Computed values

rSCAN predicts that InGa2ScN4 (No. 156) has a theoretical E_g of 1.41 eV.

PW91+U predicts that Sr2CoTeO6 (I4/m) (remark: doubtful: the run may have ended in a false, metastable or unconverged electronic or spin state) has a near-Fermi-level density of states (DOS, window half-width ≈ 0.2 eV) of 0.449 states/eV per atom and a degree of spin polarisation around E_F of -99.99 %.

GGA-PBE predicts that MgAg2Al (No. 225) (remark: without LO-TO splitting) has a highest optical phonon frequency at Γ of 234 cm⁻¹.

HSE06 hybrid DFT predicts that Na6O2BrI (No. 123) (+1% biaxial strain in the (100) plane) has a theoretical E_g of 3.17 eV.

GGA-PBEsol predicts that InGa6Sb7 (Imm2) (+1.5% uniaxial strain along [010]) has a V/N of 29.6 A^3/atom.

GGA-PBE gives NiSe (P63/mmc) (on the lattice of NiS) a theoretical E_g of 0.00 eV.

MACE-MPA-0 (machine-learned potential) predicts that Hf5CAs4 (No. 166) has a K_0 of 146 GPa.

GLLB-SC gives HfSnTe2Se2 (No. 5) (-0.75% uniaxial strain along [100]) an electron band mass of 0.52 mₑ.

GGA-PBEsol gives L12 Ni3Pd a K_0 of 215 GPa.

GGA-PBEsol predicts that GeO2 (germanium dioxide) (No. 15) has a crystal density of 4.343 g/cm^3, an average nearest-neighbor distance ⟨d_NN⟩ of 1.757 angstrom, an a of 7.394 angstrom, a unit-cell parameter b of 13.26 angstrom, a c lattice constant of 7.380 angstrom and a conventional unit-cell parameter β of 117.8 degrees. As measured, GeO2 (phase not stated) has a density of 4.228 g/cm³ (given as specific gravity).

GGA-PBE gives a two-dimensional (2D) nanosheet of SnSSe (remark: doubtful) an ionization energy of 6.40 eV.

GGA-PBEsol predicts that TaNbO5 (P21/m) (-4.5% biaxial strain in the (001) plane) has an electron band mass of 0.38 mₑ.

RPBE gives Li4TaCo3O8 (No. 166) (-4.5% uniaxial strain along [0001]) a net magnetic moment μ of 0.62 μ_B/atom.

PBE+U predicts that SrV2Ru2O9 (Cmc21) has a V/N of 12.4 A^3/atom.

GGA-PBEsol predicts that InGa2AlAs4 (No. 115) (-3.6% uniaxial strain along [100]) has a c lattice constant of 11.74 angstrom, a crystal density of 5.119 g/cm^3, an average nearest-neighbor distance ⟨d_NN⟩ of 2.458 angstrom, a minimum first-shell distance around As of 2.431 angstrom, a longest center-to-vertex distance in the As coordination polyhedron of 2.596 angstrom and an average lateral strain of 0.887 %.

PET-OMAD-S (machine-learned potential) predicts that LaLuAl2O6 (No. 164) (remark: doubtful: it relaxed to a cell whose proportions differ from the given one's by over 8%) has a V/N of 12.3 A^3/atom.

rev-vdW-DF2 predicts that SiSbAsO7 (No. 173) has an electron band mass of 0.49 mₑ.

DFT-LDA gives LaYIn2O6 (No. 123) a theoretical E_g^dir of 1.987 eV.

MACE-MPA-0 (machine-learned potential) predicts that MoCu (P-6m2) has a V/N of 14.1 A^3/atom.

GGA-PBEsol predicts that zincblende SiGe has a theoretical E_g^dir of 1.640 eV.

revPBE gives GaBNSb (No. 25) (at 3 GPa) a near-Fermi-level density of states (DOS, window half-width ≈ 0.2 eV) of 0.240 states/eV per atom.

rVV10 gives SnHfO4 (No. 113) (+3% uniaxial strain along [110]) a theoretical E_g of 2.45 eV.

DFT-LDA gives Ti3Co3Ge2Si (P-6) (+1.5% biaxial strain in the (10-10) plane) a net magnetic moment μ of 0.00 μ_B/atom.

GGA-PBEsol predicts that YNiO3 (yttrium nickelate) (No. 221) (at 3 GPa) has a near-Fermi-level density of states (DOS, window half-width ≈ 0.2 eV) of 0.208 states/eV per atom.

GGA-PBE gives 2H delafossite copper gallium oxide (-1.5% biaxial strain in the (0001) plane) (remark: without LO-TO splitting) a highest optical phonon frequency at Γ of 723 cm⁻¹. As measured, unstrained CuGaO2 (rhombohedral delafossite, R-3m) has a highest zone-centre phonon of 729 cm⁻¹ (Raman spectroscopy).

GGA-PBE predicts that Ba3Nb2SnO9 (No. 65) has a V/N of 14.2 A^3/atom.

GGA-PBE predicts that α-cesium chloride (No. 221) (+1.5% biaxial strain in the (110) plane) has a V/N of 37.9 A^3/atom. When unstrained CsCl (Pm-3m) is measured, the volume is 34.84 Å³/atom (diffraction).

r2SCAN+rVV10 gives VFeP2S6 (No. 5) (-1% biaxial strain in the (001) plane) a highest spin moment of any atom of 3.260 μB.

r2SCANh gives Ce2BaSnO6 (No. 146) (on the lattice of Ce2SnPbO6) a theoretical E_g^dir of 2.456 eV.

PBE0@PBE gives HfSi2N4 (Cc) a theoretical E_g^dir of 3.983 eV.

CHGNet 0.3.0 (machine-learned potential) predicts that TiTaNbC3 (No. 107) (+1.6% biaxial strain in the (001) plane) has a V/N of 11.2 A^3/atom.

GGA-PBEsol gives Ru3Ni (No. 47) (+2% biaxial strain in the (001) plane, other dimensions held) a theoretical E_g of 0.00 eV.